Calculated properties

Experiment gives HfB2 (P6/mmm) a volume of 9.90 Å³/atom (diffraction). AlB2-type HfB₂ was studied in r2SCAN, where its atomic volume equals 9.9 Å³/atom.

As measured, CaTe (Fm-3m) has a volume of 31.93 Å³/atom (diffraction). rock-salt CaTe [Fm-3m] was studied in PBEsol, where its atomic volume equals 31.3 Å³/atom.

ordered Hf₀.₅Ti₀.₅Si [P2₁/m] was studied in PBE, where its atomic volume equals 16.1 Å³/atom.

When MgH2O2 (P-3m1) is measured, the volume is 8.20 Å³/atom (diffraction). Within PBE+D3(BJ), brucite MgH₂O₂ is found to have an atomic volume of 8.0 Å³/atom.

Within PBEsol, GeC₇ [P4̄3m] is found to have an atomic volume of 7.1 Å³/atom.

ordered Zn₀.₇₅Cd₀.₂₅Te₀.₅Se₀.₅ [Cmm2] was studied in Stillinger-Weber (force field), where its atomic volume equals 26.8 Å³/atom.

Within r2SCAN, ordered ScZnIn₀.₅Ga₀.₅O₄ [Cm] is found to have an atomic volume of 12.1 Å³/atom.

Within r2SCAN, Na2BrCl [P4/mmm] (remark: doubtful: the differences between the cells may be largely numerical noise or rounding) is found to have an atomic volume of 23.7 Å³/atom.